Calculated properties

We ran LDA on MgPt₂Ni (space group P4/mmm) (spins alternating (100) planes) (remark: doubtful: it includes the strain energy of another functional's geometry) and found that its energy with respect to the ferromagnetically initialized state is 0.05 meV per Ni atom.

When ordered Ga₀.₇₅Al₀.₂₅P₀.₂₅Sb₀.₇₅ (space group R3m) is calculated with LDA (remark: doubtful: it includes the strain energy of another functional's geometry), the formation energy per atom is -0.15 eV per atom.

We ran PBEsol on LaInSeTe (space group R3m) (remark: without LO-TO splitting) and found that its highest optical phonon frequency at Γ is 148 cm-1.

We ran HSE06 on hexagonal yttrium(III) oxide (space group P3̄m1) (-1% uniaxial strain along [11-20]) and found that its mean ε_trans is 0.472 %.

We ran HSE06 on triiron tetraselenide (Fe₃Se₄) (space group P6₃/m) and found that its magnetization M is 0.83 Bohr magnetons per atom. Experiment gives Fe3Se4 (C2/m) a saturation moment per atom of 0.1671 μB (powder, experimental value quoted from Tewari 2020).

When ordered GaSb₀.₅P₀.₅ (space group Pmc2₁) is calculated with r2SCAN, the Hill shear modulus is 43.48 GPa, the E_Hill is 107.3 GPa, the VRH Poisson's ratio is 0.234, the HV (empirical estimate) is 6.565 GPa and the vL (polycrystal) is 5.001 km s⁻¹.

We ran r2SCAN on LaPdAl (space group Pnma) (on the lattice of GdPdAl) and found that its DOS within ~0.4 eV of EF is 0.415 states/eV per atom.

When B₃N₂P (space group Fmm2) is calculated with r²SCAN+D3(BJ), the a is 2.703 Å, the b lattice parameter is 7.100 Å, the cell parameter along the c axis is 14.40 Å, the density is 2.196 g cm⁻³ and the average nearest-neighbor distance ⟨dNN⟩ is 1.509 Å.

We ran r2SCAN on BaLaFe2O6 (space group P4/mmm) and found that its average volume per atom is 12.0 A^3/atom.

When Mg₃Hg₄STe₆ (space group R3m) is calculated with r2SCAN, the direction-averaged hole mass mh (harmonic mean) is 0.140 m₀.

We ran optPBE-vdW on Pd₄Ge (space group P1̄) and found that its calculated bandgap energy is 0.00 eV.

When Rh₂ZnPtBi₈ (space group I4/mmm) is calculated with HSE06, the lowest zone-center optical phonon frequency (negative if imaginary) is 49.28 cm-1.

When Mg₅NiIn (space group P4/mmm) (+1.5% biaxial strain in the (001) plane) is calculated with r2SCAN (remark: doubtful), the E_strained − E_unstrained is 1.902 meV per atom.

We ran v2-sregTM on NbRhNi2 (space group P4/mmm) and found that its DOS within ~0.2 eV of EF is 0.519 states/eV per atom and its average electron speed at the Fermi level is 2.322 10⁵ m/s.

When MoInOF₂ (space group P4/mmm) is calculated with vdW-DF-cx, the calculated bandgap energy is 0.00 eV.

We ran PET-OMat-S (machine-learned potential) on HfFePd6 (space group P4/mmm) (-2.4% biaxial strain in the (001) plane) and found that its average volume per atom is 15.1 A^3/atom.

We ran r2SCAN on FeIn₂ (space group Fddd) (remark: not the ground state; doubtful: it includes the strain energy of another functional's geometry) and found that its formation energy per atom is 0.36 eV per atom.

We ran HSE06 on Fe₆AlGe (space group P6̄m2) (spins alternating (0001) planes) and found that its DOS within ~0.2 eV of EF is 0.354 states/eV per atom, its spin polarization near the Fermi level is 22.13 % and its largest atomic spin magnetic moment is 2.931 μ_B.

When Ir₇Ni₂ (space group P3̄1m) is calculated with PBEsol, the lowest zone-center optical phonon frequency (negative if imaginary) is 86.19 cm-1.

We ran r2SCAN on YAgCuPb (space group F4̄3m) and found that its power reflection coefficient at 589 nm is 63.67 %, its index of refraction n for 589 nm light is 2.822, its absorption index k at 589 nm is 4.058, its index of refraction n for 193 nm light is 0.838 and its absorption index k at 193 nm is 2.022.

We ran HSE06 on AuTaBr₆ (space group R3̄) (at 4 GPa) and found that its calculated min. direct gap is 1.595 eV.

We ran MACE-MPA-0 (machine-learned potential) on SnGe5Se5Te (space group P2/m) and found that its lowest zone-center optical phonon frequency (negative if imaginary) is -72.90 cm-1.

We ran LAK on AlAsSiS (space group P3m1) (-0.5% biaxial strain in the (0001) plane) and found that its direction-averaged hole mass mh (harmonic mean) is 0.586 m₀ and its median optical transition energy E_med is 5.565 eV.

When Al₄SiO₈ (space group C2/m) is calculated with PBEsol, the formation energy per atom is -3.04 eV per atom.

When C₉H₃Cl₂NO₂S (space group C2/c) (at 3 GPa) is calculated with HSE06+D3, the distance from C to its farthest first-shell neighbor is 1.413 Å and the volumetric strain is -15.56 %.

We ran PBEsol+DMFT on MnFe2Pt2Ni5 (space group P4/mmm) (-0.5% uniaxial strain along [100]) and found that its largest paramagnetic-state d-shell local moment at long times is 3.294 μ_B and its max. instantaneous d moment is 3.505 μ_B.

We ran LDA on Hf₂AlO (space group P6₃/mmc) and found that its DOS within ~0.2 eV of EF is 0.541 states/eV per atom.

We ran PET-OMat-S (machine-learned potential) on Cr₃NbHf₂N₆ (space group P3m1) and found that its average volume per atom is 10.2 A^3/atom.

We ran rVV10 on thiourea (CH4N2S) (space group Pnma) (at 2 GPa) and found that its average electron effective mass is 1.42 m₀.

We ran HSE06 on KRhSe₂ (space group R3̄m) (-2% uniaxial strain along [0001]) and found that its calculated min. direct gap is 1.931 eV, its E_strained − E_unstrained is 1.835 meV per atom and its axial stress under uniaxial loading (tensile positive) is -1.248 GPa.

When NaFe2BiO6 (space group R3) (spins alternating (0001) planes) is calculated with PBEsol, the magnetization M is 0.20 Bohr magnetons per atom.

We ran PET-MAD-S 1.6 (machine-learned potential) on Hf4Ru5Zn (space group P4/mmm) (at 5 GPa) and found that its average volume per atom is 15.8 A^3/atom.